Simulation summary

Within MACE-MPA-0 (machine-learned potential), Sc3GaAl2N6 in Cm, #8 (shear strain of +1.12% between the [100] and [001] directions) is found to have an elastic strain energy of 0.391 meV atom⁻¹ and a τ of 0.887 GPa.

Within LDA, Cu2InGaO4 in P2/m, #10 (under uniaxial strain of -2% in the [100] direction) is found to have a V/N of 12 A^3/atom.

Measurements on Al (Fm-3m) find a volume of 16.60 Å³/atom (diffraction). Al in Fm-3m was studied in r2SCAN+rVV10, where its V/N equals 16 A^3/atom.

Within PET-OMAD-S (machine-learned potential), TaWAl4 in Cmmm, #65 (remark: without LO-TO splitting) is found to have a highest optical phonon frequency at Γ of 352 cm-1.

MnCoFe3Ni3 in P-4m2 was studied in GGA-PBE (remark: not the ground state), where its net spin moment equals 1.8 μB per atom.

Within WC, NaLiS2 in P63/mmc, #194 (-3% isotropic strain within the (0001) plane) is found to have a m_e* of 0.34 m0.

When Fe (Im-3m) is measured, the bulk modulus is 168 GPa (bcc). bcc Fe was studied in LDA, where its incompressibility equals 242 GPa.

α-Ti (P = 16 GPa) was studied in GGA-PBEsol, where its relative volume change equals -10.52 %.